DFT results

When a 2D sheet of Ge₄H (outermost H replaced by F) is calculated with BLYP (remark: doubtful: the gap is so narrow that the bands may be crossed or inverted), the theoretical energy band gap is 0.10 eV.

When In₂Ga₂P₃As (Cm) is calculated with HSEsol, the theoretical energy band gap is 1.38 eV.

When SnGeS₄ (I4₁/a) is calculated with HSE06@PBE, the theoretical energy band gap is 1.98 eV.

When a (11-20)-oriented surface of CaMgTe₂ (P3m1) (9.5 Å thick layer) is calculated with DFT-PBEsol, the theoretical energy band gap is 2.52 eV.

When the (11-20) surface of MnFe3 (R-3m) (6.0 Å film) is calculated with DFT-PBEsol (remark: doubtful), the theoretical energy band gap is 0.00 eV.

In the lab, Si0.5Ge0.5 (alloy, amorphous) shows an optical gap of 1.45 eV (film, hydrogenated a-Si,Ge:H, about 50 at.% Ge, glow discharge, Tauc plot). When a (1 1 0)-oriented surface of zinc-blende SiGe (H-terminated 13.7 Å slab) is calculated with DFT-PBEsol, the theoretical energy band gap is 0.81 eV.

As measured, bulk Si3N4 (amorphous) has a band gap of 5.0 eV (stoichiometric). We ran WC on a (0001)-oriented surface of beta-trisilicon tetranitride (7.3 Å thick layer) and found that its theoretical energy band gap is 1.74 eV.

When hafnium germanate (Cmmm) is calculated with DFT-PBE, the theoretical energy band gap is 1.78 eV.

We ran HSE06@PBE on a (11-20)-oriented surface of CdMgTe₂ (P3m1) (4.6 Å thick layer) and found that its theoretical energy band gap is 3.33 eV.

We ran hybrid DFT (HSE06) on a (1 0 0)-oriented surface of Ga₂PSb (Pmn2₁) (8.3 Å thick layer) and found that its theoretical energy band gap is 1.89 eV.

When the (010) surface of Li2AgCl3 (Immm) (7.9 Å film) is calculated with hybrid DFT (HSE06), the theoretical energy band gap is 4.61 eV.

We ran AM05 on a (1 0 1)-oriented surface of SnSi₂ (I4₁/amd) (H-terminated 4.0 Å slab) and found that its theoretical energy band gap is 1.25 eV.

We ran DFT (r2SCAN) on a (0 1 0)-oriented surface of Sc₂TiSiO₇ (Cm) (13.0 Å thick layer) and found that its theoretical energy band gap is 4.27 eV.

We ran DFT-PBE on a (1 0 0)-oriented surface of Sr₂HfSnO₆ (I4/m) (5.7 Å thick layer) and found that its theoretical energy band gap is 3.00 eV.

When Cs2SnBr3I3 (cubic, Fm-3m) is measured, the band gap is 1.43 eV. We ran PBE0 on Cs₂SnBr₃I₃ (Fmm2) and found that its theoretical energy band gap is 1.90 eV.

We ran DFT-PBEsol on the (11-20) surface of CdZn2SeTe2 (P3m1) (8.5 Å film) and found that its theoretical energy band gap is 1.60 eV.

We ran hybrid DFT (HSE06) on a (0 1 0)-oriented surface of In₂AlPAs₂ (Cm) (6.2 Å thick layer) and found that its theoretical energy band gap is 1.07 eV.

We ran vdW-DF on a 2D sheet of Ga₈Te₃SeS₄ and found that its theoretical energy band gap is 1.48 eV.

Experiment gives WSSe (P3m1) an optical gap of 1.89 eV (film, 1 layer, 4 K, reflectance contrast and photoluminescence). When a sheet of WSSe (P-3m1) (3 layers) is calculated with DFT (LDA), the theoretical energy band gap is 0.81 eV.

Experiment gives SnSSe (alloy, P-3m1) a band gap of 1.59 eV (nanostructure, diffuse reflectance). When a 2D sheet of SnSSe (P2₁/m) (2 layers thick) is calculated with DFT (LDA), the theoretical energy band gap is 0.73 eV.

When Ga₂Te₂S (Cc) is calculated with HSE06@PBE, the theoretical energy band gap is 1.46 eV.

When a (1 0 0)-oriented surface of Mg₂SnSiN₄ (I-4) (11.8 Å thick layer) is calculated with DFT (LDA), the theoretical energy band gap is 0.20 eV.

When Mg₄TeSSe₂ (P2/m) is calculated with hybrid DFT (HSE06), the theoretical energy band gap is 1.62 eV.

We ran DFT (r2SCAN) on CoFe7N2 (P4/mmm) and found that its theoretical energy band gap is 0.00 eV.